DFT results

## Ag₄FCl₃ in P4/mmm, no. 123
PBEsol results
C44: -2.68 GPa

## CaBe3O8 in R-3
SevenNet-l3i5 (machine-learned potential) results
C44: 114.2 GPa
Poisson's ratio (Voigt–Reuss–Hill average): 0.428
polycrystalline longitudinal elastic wave velocity v_l: 16.19 km s⁻¹
transverse sound velocity v_t of the polycrystalline aggregate: 5.734 km s⁻¹
Debye temperature from elastic constants: 1015 K

## Pt₃Fe in Pm3̄m, no. 221, using the Ni₃Fe cell parameters
PBE results
C44: 378.0 GPa
maximum site-projected spin moment: 2.440 Bohr magnetons
experimental value: unstrained Pt3Fe (Cu3Au type, Pm-3m): ordered moment 3.3 μB (for Fe, atomically ordered, neutron diffraction)

## Pb₂ZrNbO₆ in P4/mmm, no. 123
SevenNet-l3i5 (machine-learned potential) results
C44: 40.49 GPa

## PbFe₂TiO₆ in R3, no. 146
PET-OMat-S (machine-learned potential) results
C44: 40.90 GPa
Poisson's ratio (Voigt–Reuss–Hill average): 0.336
polycrystalline longitudinal elastic wave velocity v_l: 5.792 km s⁻¹
transverse sound velocity v_t of the polycrystalline aggregate: 2.881 km s⁻¹
Debye temperature from elastic constants: 421.1 K

## vanadium monocarbide (VC) in Fm3̄m, no. 225, using the TaC cell parameters
PBE results
C44: 138.7 GPa
maximum site-projected spin moment: 0.000 Bohr magnetons
Poisson's ratio (Voigt–Reuss–Hill average): 0.132
polycrystalline longitudinal elastic wave velocity v_l: 7.060 km s⁻¹
transverse sound velocity v_t of the polycrystalline aggregate: 4.598 km s⁻¹
Debye temperature from elastic constants: 670.7 K
experimental value: unstrained VC (cubic, Fm-3m): Poisson's ratio 0.22

## Rh₂Pt in R32, no. 155
MACE-MPA-0 (machine-learned potential) results
C44: 56.28 GPa
Poisson's ratio (Voigt–Reuss–Hill average): 0.339
polycrystalline longitudinal elastic wave velocity v_l: 4.760 km s⁻¹
transverse sound velocity v_t of the polycrystalline aggregate: 2.349 km s⁻¹
Debye temperature from elastic constants: 320.9 K

## YSc₃As₄ in R3̄m, no. 166
PET-OMAD-S (machine-learned potential) results
C44: 68.18 GPa
Poisson's ratio (Voigt–Reuss–Hill average): 0.243
polycrystalline longitudinal elastic wave velocity v_l: 5.388 km s⁻¹
transverse sound velocity v_t of the polycrystalline aggregate: 3.141 km s⁻¹
Debye temperature from elastic constants: 377.2 K

## HfZr in R3̄m, no. 166
SevenNet-l3i5 (machine-learned potential) results
C44: 23.10 GPa
Poisson's ratio (Voigt–Reuss–Hill average): 0.394
polycrystalline longitudinal elastic wave velocity v_l: 3.692 km s⁻¹
transverse sound velocity v_t of the polycrystalline aggregate: 1.546 km s⁻¹
Debye temperature from elastic constants: 183.1 K

## Ba₂La₂MnO₆ in I4/mmm, no. 139
PET-OMat-S (machine-learned potential) results
C44: 56.03 GPa

## SiGe in P6₃/mmc, no. 194, using the SiSn cell parameters
SevenNet-l3i5 (machine-learned potential) results
C44: 6.71 GPa
Poisson's ratio (Voigt–Reuss–Hill average): 0.274
polycrystalline longitudinal elastic wave velocity v_l: 2.649 km s⁻¹
transverse sound velocity v_t of the polycrystalline aggregate: 1.479 km s⁻¹
Debye temperature from elastic constants: 172.2 K

## MgHgZnO3 in P3m1
PBEsol results
C44: 18.10 GPa

## ZnZrSb₂ in R3m, no. 160
PET-OMAD-S (machine-learned potential) results
C44: 1.22 GPa
Poisson's ratio (Voigt–Reuss–Hill average): 0.472

## TaWIr₂ in P4/mmm, no. 123
MACE-MPA-0 (machine-learned potential) results
C44: 142.0 GPa
Poisson's ratio (Voigt–Reuss–Hill average): 0.297
polycrystalline longitudinal elastic wave velocity v_l: 5.072 km s⁻¹
transverse sound velocity v_t of the polycrystalline aggregate: 2.726 km s⁻¹
Debye temperature from elastic constants: 363.2 K

## rosiaite-type nickel antimonate in P3̄1m, no. 162
r2SCAN+rVV10 results
C44: 65.95 GPa
maximum site-projected spin moment: 1.731 Bohr magnetons
Poisson's ratio (Voigt–Reuss–Hill average): 0.292
polycrystalline longitudinal elastic wave velocity v_l: 6.314 km s⁻¹
transverse sound velocity v_t of the polycrystalline aggregate: 3.422 km s⁻¹
Debye temperature from elastic constants: 507.3 K
experimental value: NiSb2O6 (P42/mnm): ordered moment 1.6 μB (for Ni, 1.5 K, neutron powder diffraction)

## Al6P5As in P3m1
PET-MAD-S 1.6 (machine-learned potential) results
C44: 41.00 GPa
Poisson's ratio (Voigt–Reuss–Hill average): 0.251
empirically predicted hardness H_V: 6.994 GPa
polycrystalline longitudinal elastic wave velocity v_l: 7.332 km s⁻¹
transverse sound velocity v_t of the polycrystalline aggregate: 4.227 km s⁻¹
Debye temperature from elastic constants: 507.2 K